Compound  Space group  Case  expt.  Method  Remark  Result
HfO$_{6}$Pb$_{2}$Zr  R3m, no. 160  +1.2% biaxial strain in the (11-20) plane  -  GGA-PBE  -  average electron effective mass 0.37 m0
Mo2S3Se  C2/m  +1.6% biaxial strain in the (100) plane, other dimensions held  -  LDA  -  hole conductivity effective mass (directional harmonic mean) 0.706 m0
Ru5Rh  P-3m1  +1.2% biaxial strain in the (0001) plane  -  AM05  -  atomic volume 13.6 Å^3/atom
Ge$_{4}$TaTi  F222, no. 22  -  -  GGA-PBE  -  atomic volume 16.3 Å^3/atom
Cu2CaSiTe4  I-42m  -  -  GGA-PBEsol  -  ρ 5.074 g/cm³; average nearest-neighbor distance 2.610 Å; cell parameter a 6.480 Å; c 11.00 Å; average Ca-site bond length (4 nearest neighbors) 3.036 Å
defect chalcopyrite HgIn$_{2}$Te$_{4}$  -  -  -  GGA-PBEsol  -  E$_{f}$ -0.27 eV per atom
CdI2-type Se$_{2}$Zr  -  -  -  PET-OMat-S (machine-learned potential)  doubtful: it includes the strain energy of another functional's geometry  E$_{f}$ -1.35 eV per atom
Fe2CoNi  Pmm2  -  -  EAM (force field)  -  G$_{Hill}$ 46.14 GPa; E$_{Hill}$ 124.8 GPa; Poisson's ratio (Hill) 0.352; longitudinal acoustic velocity (polycrystalline average) 4.912 km/s; S-wave velocity of the polycrystalline material 2.347 km/s; Debye temperature (elastic) 349.5 K
AgCuGeS$_{3}$  Cm, no. 8  -  -  SevenNet-l3i5 (machine-learned potential)  -  bulk modulus B 62 GPa
quartz (O$_{2}$Si)  P3$_{2}$21, no. 154  -  band gap = 9.0 eV (quartz, approximate)  HSE06@PBE  -  calculated band-gap energy 7.60 eV
Ag3VO4  C2/c  -0.75% biaxial strain in the (001) plane  unstrained Ag3VO4 (C2/c): static permittivity = 13 (polycrystal, 92% dense, 298 K, AC impedance spectroscopy)  r²SCAN  -  static dielectric constant 10.5
CaO$_{6}$PbSnZr  F$\bar{4}$3m, no. 216  -  -  GGA-PBE  doubtful  average electron effective mass 0.38 m0
hcp Cd  P63/mmc  -4.5% biaxial strain in the (10-10) plane  -  GGA-PBEsol  -  density of states N(E) averaged over approximately E$_{F}$ ± 0.2 eV 0.308 states/eV per atom; half-trace of the in-plane stress tensor (compression negative) -3.485 GPa
AuBi$_{4}$  Ccce, no. 68  on the lattice of AuSn4  -  LDA  -  density of states N(E) averaged over approximately E$_{F}$ ± 0.2 eV 0.467 states/eV per atom
ordered Cd$_{0.2}$Hg$_{0.8}$Se  I$\bar{4}$m2, no. 119  -  -  PBE+D3(BJ)  -  atomic volume 29.6 Å^3/atom
Ge$_{3}$O$_{8}$Ti  C2/m, no. 12  -1% biaxial strain in the (010) plane  -  GGA-PBE  -  average electron effective mass 1.29 m0
BiGeSbSe$_{4}$  R3m, no. 160  +1.5% biaxial strain in the (0001) plane, other dimensions held  -  LDA  -  density of states N(E) averaged over approximately E$_{F}$ ± 0.2 eV 0.370 states/eV per atom
CdHgS$_{4}$Zn$_{2}$  P3m1, no. 156  -  -  r²SCAN  -  frequency of the lowest Γ-point optical mode (negative values denote imaginary frequencies) 27.68 cm⁻¹
Hf$_{3}$N$_{8}$Si$_{3}$  Imm2, no. 44  at 8 GPa  -  r²SCAN  -  average electron effective mass 0.59 m0
Al  Fm-3m  -3.6% biaxial strain in the (110) plane  -  r²SCAN  -  density of states at the Fermi energy 0.354 states/eV per atom; average Fermi velocity 15.51 10⁵ m/s
LiFe6In3Sb3  P-6m2  -  -  GGA-PBEsol  -  E$_{f}$ 0.02 eV per atom
LuO$_{6}$RbTi$_{2}$  Amm2, no. 38  -  -  GGA-PBEsol  -  calculated E$_{g}$^dir 2.919 eV
O$_{2}$Ti  P6$_{2}$22, no. 180  -  O2Ti (P42/mnm): formation enthalpy = -943.9 kJ/mol, or -3.261 eV/atom (298 K, CODATA review of thermochemical data)  PBE+D2  doubtful: it includes the strain energy of another functional's geometry  E$_{f}$ -2.99 eV per atom
Fe$_{2}$MnNi  C2/m, no. 12  -1% biaxial strain in the (001) plane  -  PET-OMat-S (machine-learned potential)  -  atomic volume 11.1 Å^3/atom